DFT results

When the Pt-Co-Ni-Ga compound Pt₄CoNi₃Ga₄ (space group P1̄, triclinic) is calculated with hybrid DFT (HSE06) (remark: doubtful: it includes the strain energy of another functional's geometry), the E_f is -0.63 eV atom⁻¹.
We ran hybrid DFT (HSE06) on the (100) facet of MgCdTe₂ (magnesium cadmium telluride) (space group Pmn2₁, orthorhombic) (11.4 Å film) and found that its electron affinity is 3.30 eV.
When the (100) surface of Mg4Rh3Cu (space group I4/mmm) (4.4 Å film) is calculated with DFT (r2SCAN), the average distance from each atom to its closest neighbor is 2.612 angstrom, the slab thickness between the outermost nuclei is 2.766 angstrom and the separation of the closest pair of atoms is 2.582 angstrom.
When MgPt₄PdSb (magnesium platinum palladium antimonide) (space group P4/mmm, tetragonal) is calculated with sX-LDA, the D(E) averaged from about 0.4 eV below to about 0.4 eV above E_F is 0.266 states/eV per atom.
We ran DFT (PBEsol) on ZnTa₂O₆ (zinc tantalum oxide) (space group C2, monoclinic) and found that its density ρ is 7.791 g/cm³, its average distance from each atom to its closest neighbor is 1.885 angstrom, its a-axis lattice constant is 9.938 angstrom, its unit cell dimension b is 3.849 angstrom, its lattice constant c is 6.293 angstrom and its β angle of the conventional unit cell is 112.1 degrees.
When Ru4GeSi3 (space group P4/mmm) is calculated with DFT (PBEsol), the atomic volume is 12.6 Å³/atom.
We ran HSE06@PBE on a nanosheet of BiSbTe₃ and found that its electron affinity is 4.22 eV.
When Al₂Ga₈N₄As₃P₃ (space group Pm, monoclinic) is calculated with mBEEF (remark: doubtful: it includes the strain energy of another functional's geometry), the Ga₄AlN₂P₃–Ga₄AlN₂As₃ mixing energy (R3m endmembers as reference) is 3.903 meV atom⁻¹.
When a neutral vacancy on the sulfur sublattice (VS) (site 3 of 7) in Sn₃ZrS₇Te (space group P3m1, trigonal) (36-atom cell) is calculated with rVV10 (remark: doubtful: this method may have relaxed the cell to another structure than the given one), the D(E) averaged from about 0.4 eV below to about 0.4 eV above E_F is 0.272 states/eV per atom.
We ran HSEsol on a substitutional boron impurity at the silicon site (BSi) (site 1 of 2) in MoSi₇C₈ (space group I4̄m2, tetragonal) (1 in 14) and found that its D(E) averaged from about 0.4 eV below to about 0.4 eV above E_F is 0.068 states/eV per atom, its spin polarization near E_F is 99.65 %, its M_tot per cell is 3 μ_B and its maximum local spin moment is 0.852 μ_B.
We ran HSE12s on CdRb₂FCl₃ (100) (space group Immm, orthorhombic) (11.1 Å film) and found that its calculated electronic band gap is 4.77 eV.
When Cd₅SSeTe₃ (010) (space group Cm, monoclinic) (4.4 Å film) is calculated with HISS, the calculated electronic band gap is 3.12 eV.
When HfMoN (hafnium molybdenum nitride) (space group P4/nmm, tetragonal) is calculated with sX-LDA, the calculated electronic band gap is 0.00 eV.
When the (101̄0) facet of Zr-Co-Ni-Al compound Zr₃CoNi₂Al₃ (space group P6̄2m, hexagonal) (5.9 Å film) is calculated with MS-B86bl, the D(E) averaged from about 0.2 eV below to about 0.2 eV above E_F is 0.895 states/eV per atom.
When the (100) facet of Co-Ag-Al compound CoAgAl₂ (space group I4̄m2, tetragonal) (7.3 Å film) is calculated with hybrid DFT (HSE06), the work function is 4.12 eV.
We ran DFT (r2SCAN) on a neutral vacancy on the tungsten sublattice (VW) (site 3 of 3) in Ta-W compound TaW₅ (space group C2/m, monoclinic) (36-atom cell, Ta-rich) and found that its E_f is 4.17 eV.
We ran MS0 on the (010) surface of MgLa2Pt2Al3 (space group Cm) (10.8 Å film) and found that its work function is 3.75 eV.
When the (112̄0) facet of Nb₃PdS₆ (niobium palladium sulfide) (space group R3̄, rhombohedral) (5.8 Å film) is calculated with r²SCAN+D3(BJ), the surface formation energy is 0.75 J/m2.
We ran v2-sregTM on CaCo2SiP (space group I4mm) and found that its D(E) averaged from about 0.2 eV below to about 0.2 eV above E_F is 0.573 states/eV per atom.
We ran DFT (r2SCAN) on the Sr-La-Ag compound SrLa₂Ag (space group P4mm, tetragonal) (remark: doubtful) and found that its avg. Fermi velocity v_F is 2.430 10⁵ m/s.
We ran DFT (PBEsol) on HfTiV₂O₈ (hafnium titanium vanadium oxide) (space group Pm, monoclinic) and found that its total magnetic moment per atom is 0.17 μB per atom.
When Sr₂Sn₃O₈ (strontium tin oxide) (space group C2/m, monoclinic) is calculated with DFT (PBEsol), the θ_D from elastic constants is 378.7 K.
We ran AM05 on Nb₂O₃ (niobium oxide) (space group C2/c, monoclinic) and found that its D(E) averaged from about 0.4 eV below to about 0.4 eV above E_F is 0.266 states/eV per atom.
We ran HSEsol on the (100) facet of MgZn₄Se₅ (magnesium zinc selenide) (space group I4̄, tetragonal) (4.5 Å film) and found that its ionization energy is 6.57 eV.
We ran GFN1-xTB (tight binding) on Si₇C (space group Cm, monoclinic) and found that its D(E) averaged from about 0.4 eV below to about 0.4 eV above E_F is 0.134 states/eV per atom.
We ran DFT (PBEsol) on the (112̄0) facet of Ba₂AgSi (barium silver silicide) (space group R3m, rhombohedral) (6.8 Å film) and found that its work function is 2.64 eV.
When the (11-20) surface of InGaO2 (space group R-3m) (6.0 Å film) is calculated with hybrid DFT (HSE06), the calculated direct gap E_g,dir is 0.282 eV.
As measured, undoped NbScO4 (monoclinic wolframite-type, P2/c) has a band gap of 4.8 eV (powder, UV-vis diffuse reflectance). We ran hybrid DFT (HSE06) on a substitutional rhenium impurity at the niobium site (ReNb) in monoclinic wolframite NbScO₄ (12.5% Re) and found that its calculated largest energy gap near the Fermi level is 2.258 eV, its calculated energy gap between occupied and unoccupied states is 1.885 eV, its M_tot per cell is 2 μ_B and its maximum local spin moment is 1.057 μ_B.
When AlTlPo₂ (100) (space group I4/mcm, tetragonal) (8.6 Å film) is calculated with hybrid DFT (HSE06), the average distance from each atom to its closest neighbor is 2.924 angstrom, the slab thickness between the outermost nuclei is 7.427 angstrom and the separation of the closest pair of atoms is 2.712 angstrom.
When the (010) facet of Ti₅CrN₆ (titanium chromium nitride) (space group C2/m, monoclinic) (13.3 Å film) is calculated with hybrid DFT (HSE06) (remark: not the ground state), the work function is 3.10 eV.
We ran MACE-MPA-0 (machine-learned potential) on Ti3VC2N2 (space group Cm) and found that its E_f is -1.23 eV atom⁻¹.
We ran BEEF-vdW on neutral antisite calcium on the zirconium sublattice (CaZr) in CaZrF₆ (calcium zirconium fluoride) (space group Cmme, orthorhombic) (32-atom cell) and found that its M_tot per cell is 2 μ_B.